With rev-vdW-DF2, we obtain for SnMoSe4 (P-3m1) (remark: doubtful) a D(E) averaged from about 0.2 eV below to about 0.2 eV above E_F of 0.296 states/eV per atom.
Calculations on ThCr2Si2-type As2BaPd2 (I4/mmm) (using the BaCu2As2 cell parameters) with DFT (PBEsol) yield a D(E_F) of 0.723 states/eV per atom.
Calculations on the zirconium titanium nitride ZrTi4N5 (I4/m) with DFT (PBEsol) yield an E_f of -1.92 eV/atom.
Calculations on AlN (Fm-3m) with MEAM (force field) yield a Hill shear modulus of 214.8 GPa, a VRH Young's modulus of 511.8 GPa, an elastic stiffness c11 of 479.0 GPa, an elastic stiffness c12 of 175.2 GPa, an elastic stiffness c44 of 270.9 GPa and a VRH Poisson's ratio of 0.191. In the lab, AlN (P63mc) shows a shear modulus of 130 GPa and a Poisson's ratio of 0.24 (ceramic). In the lab, AlN (hexagonal, P63mc) shows a Young's modulus of 345 GPa.
With r²SCAN+rVV10, we obtain for Hg4SSe2Te (Cm) (on the lattice of Pb4SSe2Te) a D(E) averaged from about 0.2 eV below to about 0.2 eV above E_F of 0.149 states/eV per atom.
Calculations on cubic PbTiO3 (Pm-3m) (at 2.5 GPa) with DFT-LDA yield a mean atomic volume of 11.6 A^3/atom. As measured, PbTiO3 (P4mm) at ambient pressure has a volume of 12.66 Å³/atom (90 K, diffraction).
With PBE+rVV10L, we obtain for In2AsSb (P4mm) (started as Pmm2) a total-energy difference E − E_P4mm of 0.00 meV/atom.
With r²SCAN+rVV10, we obtain for the zirconium niobium nitride ZrNbN2 (P4/mmm) (+1% biaxial strain parallel to (001)) a D(E) averaged from about 0.2 eV below to about 0.2 eV above E_F of 0.441 states/eV per atom.
Calculations on Be3CdS2Se2 (R3m) with PET-OMat-S (machine-learned potential) yield a mean atomic volume of 18.4 A^3/atom.
With HSEsol, we obtain for the barium ruthenium tantalum oxide Ba2RuTaO6 (P4/mmm) a theoretical VBM–CBM gap of 0.00 eV.
Calculations on Cd3SnSe3Te (P3m1) with HSE06 hybrid DFT yield a theoretical VBM–CBM gap of 1.35 eV.
With revPBE, we obtain for ClO4Tl (F-43m) (+2.25% biaxial strain parallel to (110)) (remark: doubtful) a reciprocal of the direction-averaged inverse hole effective mass of 3.478 m_e.
With r2SCAN meta-GGA, we obtain for Sr3HfTi2O9 (P4/mmm) (+2.4% uniaxial strain along [001]) a reciprocal of the direction-averaged inverse hole effective mass of 1.650 m_e, a strain energy E_s of 6.496 meV/atom and a σ_uniaxial (tensile > 0) of 6.858 GPa.
With r²SCAN0, we obtain for HfSb2SrTe2 (P4mm) (-1.5% biaxial strain parallel to (100)) a theoretical VBM–CBM gap of 0.00 eV.
Calculations on CGePb2 (R3m) with PBE+SOC yield a D(E) averaged from about 0.2 eV below to about 0.2 eV above E_F of 0.251 states/eV per atom and a ⟨v_F⟩ of 4.996 10⁵ m/s.
With PET-MAD-S 1.6 (machine-learned potential), we obtain for Pb3Si3Sb8 (Pm) an E_f of 0.23 eV/atom.
With DFT (PBEsol), we obtain for the tin germanide SnGe3 (R3m) (+1% biaxial strain parallel to (11-20)) a mean atomic volume of 26.1 A^3/atom.
With PBE+D3(BJ), we obtain for MoSTe (R3m) (-1.5% biaxial strain parallel to (0001)) a mean atomic volume of 19.9 A^3/atom.
Calculations on AlAsGaN (P3m1) (-2.4% biaxial strain parallel to (0001)) with r2SCAN meta-GGA yield a D(E) averaged from about 0.2 eV below to about 0.2 eV above E_F of 0.127 states/eV per atom.
With MACE-MPA-0 (machine-learned potential), we obtain for Ba2HgAl2O6 (R-3m) a lowest zone-center optical phonon frequency (negative if imaginary) of -123.7 cm-1.
Calculations on Cu3Ni3In2Sb2 (Pmm2) (on the lattice of Pd3Ni3In2Sb2) with DFT (PBE) yield a D(E) averaged from about 0.2 eV below to about 0.2 eV above E_F of 0.389 states/eV per atom.
Calculations on Co3PdCu2 intermetallic (P3m1) with MACE-MPA-0 (machine-learned potential) yield a bulk modulus B of 163 GPa.
With optB88-vdW, we obtain for SSeTi (P3m1) (using the HfSSe cell parameters) a theoretical direct gap E_g,dir of 0.278 eV.
Calculations on RhCo intermetallic (P-6m2) with MACE-MPA-0 (machine-learned potential) yield a mean atomic volume of 12.9 A^3/atom.